First-principles data

Task: estimate the MACE-MPA-0 (machine-learned potential) result for YPd2Si2 (I4/mmm).
Answer: volume 17.2 Å³ per atom

Task: estimate the GGA-PBEsol result for Br5 I1 Rb2 Sn1 Sr1 (Pmmm).
Answer: volume 41.3 Å³ per atom

Q: What does DFT-LDA give for O7 Sn1 Zn6 (Imm2)?
A: The volume is 12.1 Å³ per atom.

Q: What does GGA-PBEsol give for Ge3 Si1 Sn4 (Cm) (biaxial ε∥ = -3%, (001) plane)?
A: The volume is 27.0 Å³ per atom.

Task: estimate the GGA-PBEsol result for wurtzite BeS.
Answer: volume 14.2 Å³ per atom

Task: estimate the GGA-PBE result for Co17 Fe2 La5 (R-3m).
Answer: volume 15.1 Å³ per atom

Q: What does PET-MAD-S 1.6 (machine-learned potential) give for CdZn3S3Se (Pm) (+1% biaxial strain in the (001) plane)?
A: The volume is 22.0 Å³ per atom.

Q: What does DFT-LDA give for HfMn2 (P63/mmc)?
A: The volume is 13.1 Å³ per atom.
When it is measured, the volume is 14.79 Å³/atom (diffraction).

Q: What does r2SCAN meta-GGA give for BiNbO4 (Cmmm)?
A: The volume is 14.1 Å³ per atom.
In the lab, BiNbO4 (P-1) shows a volume of 13.55 Å³/atom (diffraction).

Task: estimate the r2SCAN meta-GGA result for O3-KCrO2 (remark: not the ground state).
Answer: volume 12.1 Å³ per atom
When KCrO2 (R-3m) is measured, the volume is 11.97 Å³/atom (diffraction).

Task: estimate the GGA-PBEsol result for Ni1 Sc3 Si3 (C2/m) (biaxial ε∥ = -3%, (001) plane).
Answer: volume 15.7 Å³ per atom

Q: What does GGA-PBEsol give for Hf1 O4 Zr1 (Pmma)?
A: The volume is 20.7 Å³ per atom.

Task: estimate the MACE-MPA-0 (machine-learned potential) result for Co1 Cu2 Se4 Sn1 (Fmm2) (under uniaxial strain of +1.5% in the [001] direction).
Answer: volume 23.0 Å³ per atom
As measured, unstrained Co1 Cu2 Se4 Sn1 (I-42m) has a volume of 22.72 Å³/atom (diffraction).

Task: estimate the GGA-PBE result for Ge3 Si3 Ta10 (Fmm2).
Answer: volume 16.4 Å³ per atom

Q: What does GGA-PBE give for As4 Er3 Mn4 (Pmmm)?
A: The volume is 17.9 Å³ per atom.

Task: estimate the PBE+D3(BJ) result for B5 In1 N4 P2 (Amm2) (at a pressure of 4.5 GPa).
Answer: volume 11.0 Å³ per atom